First-principles data

| formula | space group | system | functional | average volume per atom [Å³/atom] | experiment |
|---|---|---|---|---|---|
| monoclinic Co2Pt5NiSi8 | Cm, monoclinic | uniaxial strain ε = +1% along [100] | PBEsol | 13.6 | - |
| trigonal CoAl2 | P-3m1, trigonal | at 4 GPa | LDA | 12.6 | - |
| rhombohedral ordered AlP0.2As0.8 | R3m, rhombohedral | (0001) plane strained biaxially by +1% | GFN1-xTB (tight binding) | 21.9 | - |
| trigonal GeTaCSn | P3m1, trigonal | - | PBEsol | 19.0 | - |
| monoclinic SnSi5 | P21/m, monoclinic | (001) plane strained biaxially by +2% | LDA | 22.5 | - |
| trigonal Zr2Si3C3Sn2 | P3m1, trigonal | - | rev-vdW-DF2 | 16.5 | - |
| rhombohedral BiIn3O6 | R3, rhombohedral | (11-20) plane strained biaxially by +2% | PBEsol | 13.9 | - |
| zinc-blende ZnTe | - | - | PBE | 29.3 | volume 28.08 Å³/atom (diffraction) |
| TaNbRu5Pt | Pmm2 | -2% biaxial strain in the (001) plane | MACE-MPA-0 (machine-learned potential) | 14.9 | - |
| NaAlSi2O6 jadeite | - | (001) plane strained biaxially by +0.75% | PET-OMat-S+D3(BJ) (machine-learned potential) | 10.3 | unstrained NaAlSi2O6 (C2/c): volume 10.03 Å³/atom (157 K, diffraction) |
| orthorhombic Ti3NbSi2Pb2 | Pmmm, orthorhombic | at 16 GPa | PET-OMat-S (machine-learned potential) | 16.4 | - |
| cubic AgI | Fm-3m, cubic | - | GFN1-xTB (tight binding) | 28.9 | AgI (P6mm): volume 34.45 Å³/atom (diffraction) |